Computed values

According to AFQMC on cohesion (with the RPA's size correction), antifluorite K2O [Fm-3m, No. 225] has a cohesive energy by AFQMC of 2.655 eV per atom and a share of the cohesive energy that comes from correlation of 57 %. Experiment gives K2O (Fm-3m) a cohesive energy of 789 kJ/mol (atomization enthalpy from thermochemical formation enthalpies).
At the DFT-HSE06 level, double perovskite Sr2YTaO6 shows a theoretical least direct gap of 5.53 eV. Experimentally, it has a band gap of 4.7 eV (powder, diffuse reflectance).
According to DFT-r2SCAN, SrSi6N8 [Imm2, No. 44] has an energy of formation of -1.30 eV/atom.
According to DFT-r2SCAN, L12 FePt3 [Pm-3m, No. 221] has a shear modulus of 96 GPa and a Young's modulus of 254 GPa.
According to diffusion Monte Carlo on cohesion (with LDA's fixed nodes), Sr2OTe [P4/nmm, No. 129] has a cohesive energy by diffusion Monte Carlo of 4.58 eV per atom.
At the a test of r2SCAN+U's magnetic order (no splitting calculated) level, Sm2MnTiO6 [P2_1/c, No. 14] (remark: not an altermagnet) shows a mean altermagnetic splitting in HSE06 of 0.000 eV.
At the DFT-HSE06 level, Mg4MnTe4Se [Cm, No. 8] shows a theoretical band gap of 3.05 eV.
According to G0W0 from HSE06 with spin-orbit coupling, PtSiSb [Pbca, No. 61] has an inversion energy by G0W0 (negative if inverted) of 0.61 eV and a margin of the class by G0W0 of 0.61 eV.
At the AFQMC on the volume (with the RPA's size correction) level, Ge(TeO3)2 [P2_1/c, No. 14] shows a bulk modulus by AFQMC of 42.1 GPa, a volume by AFQMC of 15.00 Å³ per atom and a correction by AFQMC to the volume of -2.2 %. Experiment gives it a volume of 14.81 Å³/atom (293 K, diffraction).
According to an optimally tuned hybrid (PBE-based, with a spin-orbit correction), Mg3MoN4 [Pmn2_1, No. 31] has a theoretical excess of the least direct gap over the band gap, by the optimally tuned hybrid of 0.07 eV.
According to DFT-r2SCAN, CoRu7 [P-6m2, No. 187] has a net moment of 0.00 μB/atom.
At the DFT-r2SCAN level, Mn3CoSi [P2_13, No. 198] shows a density of 6.76 g/cm³, an energy above competing phases of 42 meV/atom, a cohesive energy of 4.10 eV/atom and a states at Fermi level of 0.50 per eV per atom.
According to r2SCAN+DMFT at 600 K with a fixed double counting, TiAsTe [Immm, No. 71] has a magnetic ions' share of the states at the poorer edge of the gap by DMFT, taken as 0 if there is no gap or a wide band sets it of 0.00 %.
According to DFT-r2SCAN, LiCo2Ni5 [Fmm2, No. 42] has a shear modulus of 81 GPa and a Young's modulus of 211 GPa.
According to rev-vdW-DF2, Ag2I3Br [P2_1/m, No. 11] has a density of 5.69 g/cm³ and an energy above competing phases of 13 meV/atom.
At the DFT-r2SCAN level, Mn3Co4Ge [I4/mmm] shows a shear modulus of 116 GPa and a Young's modulus of 293 GPa.
At the G0W0 with spin-orbit coupling level, Cs2AgAlF6 [Fm-3m, No. 225] shows a theoretical band gap of 7.48 eV.
At the r2SCAN+rVV10 level, the (201) surface of Li2CaI4 [Cmmm] shows a surface energy of 0.23 J/m2.
At the r2SCAN+U+rVV10 level, MgCo4(TeO3)4Cl2 [C2/c] shows a bulk modulus of 45 GPa.
According to DFT-r2SCAN, Th2Tc2C3 [C2/m, No. 12] has a density of 10.71 g/cm³, an energy above competing phases of 53 meV/atom, a cohesive energy of 7.11 eV/atom and a states at Fermi level of 0.58 per eV per atom.
At the DFT-HSE06 level, PbSiF6 [R-3] shows a theoretical band gap of 7.40 eV.
At the AMSET (on r2SCAN's bands) level, K2MoS4 [Pnma, No. 62] shows a mobility of electrons in the cell of 6.8 cm²/(V s) and a mobility of holes in the cell of 3.9 cm²/(V s).
According to DFT-r2SCAN, Rb2Ba2O3 [R-3m, No. 166] has a density of 4.78 g/cm³, an energy above competing phases of 32 meV/atom and a cohesive energy of 4.01 eV/atom.
At the DFT-r2SCAN level, Dy2IrGa3 [P6_3/mmc, No. 194] shows a volume of 18.4 Å³/atom.